Computed values

With r²SCAN, we obtain for FLaO4Te [C2/m, No. 12] a theoretical least direct gap of 3.77 eV and a theoretical band gap with spin-orbit coupling of 3.77 eV.

With r2SCAN+rVV10, we obtain for ZrSnSe3 [C2/m] a theoretical least direct gap of 0.85 eV and a theoretical band gap with spin-orbit coupling of 0.77 eV. When ZrSnSe3 (orthorhombic needle-like phase, Pnma) is measured, the band gap is 1.07 eV (powder, diffuse reflectance) and the band gap is 1.0 eV (single crystal, 300 K, spectroscopic ellipsometry).

With r²SCAN, we obtain for Ba2H6MgO6 [P21/c, No. 14] a theoretical least direct gap of 5.43 eV.

With HSE06, we obtain for Ba2Ga6O11 [Pnnm] a theoretical least direct gap of 4.61 eV and a theoretical band gap with spin-orbit coupling of 4.54 eV.

Calculations on AsCl6CoNa [P312, No. 149] with HSE06 yield a theoretical least direct gap of 3.70 eV.

With HSE06, we obtain for F15Hf3Pr [R3m, No. 160] (remark: 4f levels left out) a theoretical least direct gap of 9.24 eV, a theoretical band gap with spin-orbit coupling of 9.05 eV and a theoretical least direct gap with spin-orbit coupling of 9.07 eV.

Calculations on Ba6Br3ClGe2 [C2/m, No. 12] with HSE06 yield a theoretical least direct gap of 0.11 eV, a theoretical band gap with spin-orbit coupling of 0.10 eV and a theoretical least direct gap with spin-orbit coupling of 0.10 eV.

With HSE06, we obtain for Li4Fe3TeO12 [P2] a theoretical least direct gap of 1.64 eV and a theoretical band gap with spin-orbit coupling of 1.61 eV.

With HSE06, we obtain for C22H30MnN12O8 [P-1, No. 2] a theoretical least direct gap of 3.56 eV.

Calculations on AgBr8Pu2Rb [P2/m, No. 10] with HSE06 yield a theoretical least direct gap of 3.07 eV.

Calculations on Na2Co(H2P2O7)2·4H2O [P21/m, No. 11] with HSE06 yield a theoretical least direct gap of 5.15 eV.

Calculations on AlMo4Se4Te4 [F-43m, No. 216] with HSE06 yield a theoretical least direct gap of 1.02 eV.

Calculations on Bi2WO6 [Aea2] with HSE06 yield a theoretical least direct gap of 3.32 eV, a theoretical band gap with spin-orbit coupling of 3.32 eV and a theoretical least direct gap with spin-orbit coupling of 3.32 eV.

With HSE06, we obtain for Cu2MnS2Se2Sn [C2, No. 5] a theoretical least direct gap of 1.09 eV and a theoretical band gap with spin-orbit coupling of 1.09 eV.

With r2SCAN+U, we obtain for infinite-layer FeO2Sr a theoretical least direct gap of 1.82 eV.

With HSE06, we obtain for Ni2RbS3 [R-3m, No. 166] a theoretical least direct gap of 1.50 eV and a theoretical band gap with spin-orbit coupling of 1.39 eV.